According to MACE-MPA-0 (machine-learned potential), Ag₂TlInI₄ (P2/m) has a cell volume per atom of 35.9 Å³/atom.

According to PET-MAD-S 1.6 (machine-learned potential), NaAsF₆ (R-3) has a cell volume per atom of 13.4 Å³/atom.

According to r2SCAN, Na2TiTeO6 (R-3) has a cell volume per atom of 11.0 Å³/atom.

According to HSE06, HgCd₄STe₄ (R3m) (ε_biax = -0.8% in the (0001) plane) has a cell volume per atom of 32.9 Å³/atom.

At the HSE06 level, La₂ZnIn (Pmm2) shows a cell volume per atom of 29.2 Å³/atom.

According to MACE-MPA-0 (machine-learned potential), Cu₂SnGeP₄ (I-4) has a cell volume per atom of 20.5 Å³/atom.

At the PBEsol level, hexagonal Ni₃Sn (ε_biax = -0.8% in the (0001) plane) shows a cell volume per atom of 12.3 Å³/atom. In experiments on unstrained Ni3Sn (P63/mmc), the volume is 12.89 Å³/atom (diffraction).

At the r2SCAN level, CsMg₄P₂As (P4/mmm) shows a cell volume per atom of 26.0 Å³/atom.

According to PBEsol, Ga₃Al₂AsSb₄ (Imm2) (+1.5% uniaxial deformation along [010]) has a cell volume per atom of 27.7 Å³/atom.

According to PBEsol, AlBP2 (P3m1) (+1.5% uniaxial strain along [1-100]) has a cell volume per atom of 15.9 Å³/atom.

At the r2SCAN level, Ga3PSb2 (Pmm2) shows a cell volume per atom of 25.7 Å³/atom.

According to OFR2, Zn2ZrTi (P4mm) has a cell volume per atom of 16.7 Å³/atom.